Simulation summary

PBE+D3(BJ) predicts that W2MoReTe8 (Pm) (+0.8% biaxial strain in the (001) plane) has a lattice constant a of 6.332 Å, a unit cell dimension b of 3.478 Å, a lattice parameter c of 13.49 Å, a calculated density of 9.370 g/cm³, an average nearest-neighbor distance ⟨d_NN⟩ of 2.721 Å and a shortest W nearest-neighbour distance of 2.675 Å.

PBE gives HfTi2Si2 (I4/mmm) (+1.2% (110) biaxial strain) a mean atomic volume of 16.8 Å^3/atom.

PBE gives HfRhSn (P-62m) (remark: doubtful: it includes the strain energy of another functional's geometry) a formation energy from the elements of -0.38 eV atom⁻¹.

SevenNet-l3i5+D3(BJ) (machine-learned potential) predicts that 3R-WS2 (R3m) has a Voigt–Reuss–Hill shear modulus of 32.97 GPa, a VRH Young's modulus of 84.50 GPa, an elastic modulus C11 of 206.0 GPa, an elastic modulus C12 of 92.21 GPa, an elastic modulus C13 of 17.43 GPa and an elastic modulus C33 of 57.79 GPa. In experiments on WS2 (P63/mmc), the Young's modulus is 302.4 GPa (monolayer).

LDA predicts that ScInGaN3 (Imm2) has a reciprocal of the direction-averaged inverse hole effective mass of 0.812 mₑ.

r²SCAN predicts that an ultrathin sheet of GeSiO3 has a valence band maximum below the vacuum level of 6.25 eV.

rev-vdW-DF2 gives PbSiSb2 (R3m) a lattice constant a of 4.159 Å, a lattice parameter c of 28.11 Å, a calculated density of 5.664 g/cm³ and an average nearest-neighbor distance ⟨d_NN⟩ of 2.700 Å.

PBEsol predicts that Pd2LiBi (P4/mmm) (P4/mmm atomic arrangement with 33% mixed pairs) has a mean atomic volume of 17.1 Å^3/atom.

PET-MAD-S 1.6 (machine-learned potential) gives BAs (Fm-3m) a mean atomic volume of 12.0 Å^3/atom. Measurements on BAs (F-43m) find a volume of 13.63 Å³/atom (diffraction).

LDA gives TaCrAlC (P-3m1) (external pressure of 20 GPa) a near-Fermi-level density of states (DOS, window half-width ≈ 0.2 eV) of 0.377 states/eV per atom.

MACE-MPA-0 (machine-learned potential) gives CuAu-I ordered InGaAs2 a mean atomic volume of 26.8 Å^3/atom.

PBEsol gives spinel CdCr2S4 (Fd-3m) (no spin) a total energy with respect to the ferromagnetically initialized calculation of 1144 meV per Cr atom.

revPBE predicts that titanium orthosilicate (TiSiO4) (Cmmm) (uniaxial [001] strain of +1.5%) has a strain energy per atom of 2.635 meV per atom and a uniaxial stress (+ tensile, − compressive) of 5.984 GPa.

MACE-MPA-0 (machine-learned potential) predicts that AlMo3 (R-3m) has a mean atomic volume of 15.4 Å^3/atom.

PBEsol gives a sheet of AlN (-1.6% uniaxial strain along a shortest lattice vector) a computed minimum direct band gap of 3.562 eV.

HSE06 predicts that HgZn3Se2Te2 (Pm) has a computed minimum direct band gap of 1.120 eV.

PBE predicts that SnSiO4 (Cmmm) (in the SnGeO4 lattice) (remark: without LO-TO splitting) has a highest phonon wavenumber at q = 0 (without LO–TO splitting) of 704 cm-1.

PET-OMAD-S (machine-learned potential) predicts that IrRhCu6 (P-6m2) has an elastic modulus C44 of 40.66 GPa, an isotropic Poisson ratio (VRH) of 0.387, an aggregate compressional wave velocity V_P of 4.660 km s⁻¹, a transverse elastic wave velocity in the polycrystal of 2.001 km s⁻¹ and a Debye temperature derived from elastic moduli of 293.8 K.

LDA predicts that fluorite-type Al2Cu (-3% (001) biaxial strain) has a near-Fermi-level density of states (DOS, window half-width ≈ 0.2 eV) of 0.274 states/eV per atom, a mean Fermi speed of 11.04 10⁵ m/s, a strain energy per atom of 16.41 meV per atom and a mean biaxial stress (tension positive) of -6.021 GPa.

PBEsol predicts that GeSi9 (Cm) (uniaxial [010] strain of +2%) has a lattice constant a of 12.76 Å, a unit cell dimension b of 3.941 Å, a lattice parameter c of 9.413 Å, a calculated density of 2.632 g/cm³, an average nearest-neighbor distance ⟨d_NN⟩ of 2.358 Å and a shortest Ge nearest-neighbour distance of 2.399 Å.

PBEsol predicts that In6GaAlN8 (P3m1) (-1.5% uniaxial strain along [0001]) has an average electron effective mass of 0.05 mₑ.

PBEsol predicts that Si3C5 (P-43m) has an average electron effective mass of 0.58 mₑ.

PBE+D3 predicts that Al3InP4 (P-43m) (remark: without LO-TO splitting) has a highest phonon wavenumber at q = 0 (without LO–TO splitting) of 426 cm-1.

PBE predicts that PtCu (P4/mmm) has a lowest zone-centre optic mode frequency (negative when imaginary) of 138.2 cm-1.

HSE03 predicts that an ultrathin sheet of Ga2SeS (in-plane strain: +2%, biaxial) (remark: doubtful) has a valence band maximum below the vacuum level of 6.51 eV.

PBE predicts that ZrGeSi2O8 (Cmm2) has a mean atomic volume of 9.8 Å^3/atom.

PBEsol predicts that Hf2SnGeO8 (Cm) has a formation energy from the elements of -2.60 eV atom⁻¹.

PBEsol gives Sr2HfPbO6 (P4/mmm) a bulk modulus K of 150 GPa.

LDA predicts that wurtzite zinc selenide (P63mc) (external pressure of 2 GPa) has an average electron effective mass of 0.11 mₑ. In experiments on ZnSe (F-43m) at ambient pressure, the electron mass is 0.13 m_e.

PBE0 gives ScBi2FeO6 (R3) a maximum atom-resolved spin moment of 4.200 Bohr magnetons.

LDA gives simple cubic silicon (initially R-3m) a mean atomic volume of 15.7 Å^3/atom. Experiment gives Si (Fd-3m) a volume of 20.02 Å³/atom (298 K, diffraction).

r²SCAN predicts that Ge3Si (P-4m2) (+1% uniaxial strain along [001]) has a mean atomic volume of 22.3 Å^3/atom.